Calculated properties

Task: estimate the r²SCAN result for Hf5WCo4 (space group P4/mmm).
Answer: energy of formation -0.3 eV/atom

Task: estimate the r²SCAN result for tetragonal MgZrPd2 (space group No. 119).
Answer: density 7.760 g/cm³, mean distance to the nearest neighbour 2.818 Å, lattice constant a 6.546 Å and lattice constant c 13.12 Å

Task: estimate the r²SCAN result for monoclinic Mo5Ru3Ni2 (space group No. 8) (under 5 GPa).
Answer: longest distance from Ni to its first shell of neighbours 2.921 Å and change in volume -1.760 %

Q: What does r²SCAN give for Hf2TiMo9 (space group Immm)?
A: The density of states within about 0.4 eV of the Fermi level is 0.642 states/eV per atom.

Q: What does MACE-MPA-0 (machine-learned potential) give for BeAg2GeSe4 (space group Aem2)?
A: The transverse speed of sound in a polycrystal is 1.499 km/s and the elastic Debye temperature is 174.6 K.

Q: What does vdW-DF3-opt1 give for hexagonal ZrTe2 (space group No. 194) (remark: doubtful: it includes the strain energy of another functional's geometry)?
A: The energy of formation is -0.8 eV/atom.
Experimentally, ZrTe2 (P-3m1) has a formation enthalpy of -294.1 kJ/mol (powder, 298.15 K, fluorine combustion calorimetry).

Q: What does PET-MAD-S 1.6+D3(BJ) (machine-learned potential) give for monoclinic BiAsSb2S3Te3 (space group No. 6)?
A: The energy of formation is -0.2 eV/atom.

Q: What does HSE06 give for tetragonal Cd2GeSiP4 (space group No. 82)?
A: The calculated smallest direct gap is 2.112 eV.

Q: What does r²SCAN give for MgZnSe2 (space group I-42d)?
A: The bulk modulus is 57 GPa.

Q: What does r²SCAN give for orthorhombic Hf7In (space group No. 65) (under 3 GPa)?
A: The volume is 21 Å³/atom.

Task: estimate the rev-vdW-DF2 result for CeOI2 (space group R3m).
Answer: energy of formation -2.3 eV/atom

Q: What does r²SCAN give for tetragonal Pt4Cd3Al (space group No. 139)?
A: The energy of formation is -0.5 eV/atom.

Task: estimate the GGA-PBEsol result for LiGeBiTe3 (space group P3m1) (remark: doubtful).
Answer: static permittivity 101

Task: estimate the HSE06 result for orthorhombic Zr3AlN (space group No. 63) (+1% uniaxial strain parallel to [010]).
Answer: volume 17 Å³/atom

Q: What does GGA-PBEsol give for trigonal InGa3N2As2 (space group No. 156)?
A: The calculated band gap is 0.0 eV.

Q: What does HSE06 give for Mg3Hg2Se5 (space group I-4m2) (-0.75% biaxial strain in the (001) plane)?
A: The strain normal to the (001) plane is 1.076 %.

Task: estimate the r²SCAN result for tetragonal PbCdSTe (space group No. 119).
Answer: energy of formation -0.5 eV/atom

Task: estimate the PET-OMat-S (machine-learned potential) result for V3Re4Si (space group Pmmm).
Answer: volume 14 Å³/atom

Task: estimate the Stillinger-Weber (force field) result for orthorhombic CdHgS2 (space group No. 33) (under biaxial strain of +0.75% in the (001) plane).
Answer: energy relative to the unstrained cell 1.097 meV/atom and mean in-plane stress, positive in tension 0.929 GPa

Q: What does MACE-MPA-0 (machine-learned potential) give for trigonal CsInBiH (space group No. 156) (under biaxial strain of -2% in the (0001) plane)?
A: The energy relative to the unstrained cell is 3.599 meV/atom and the mean in-plane stress, positive in tension is -0.852 GPa.

Q: What does OFR2 give for trigonal Sb2AgTe4 (space group No. 156)?
A: The density of states within about 0.2 eV of the Fermi level is 0.476 states/eV per atom.

Task: estimate the GGA-PBEsol result for orthorhombic Ca2ZrSnO6 (space group No. 25) (remark: doubtful).
Answer: hole mass (harmonic mean over directions) 1.593 m_e

Task: estimate the evGW0@r2SCAN result for In6GaAs7 (space group R3).
Answer: calculated smallest direct gap 0.402 eV

Task: estimate the r²SCAN result for orthorhombic TaNbNi (space group No. 69).
Answer: lattice constant a 4.849 Å, lattice constant b 8.679 Å, lattice constant c 8.851 Å, density 11.86 g/cm³ and mean distance to the nearest neighbour 2.561 Å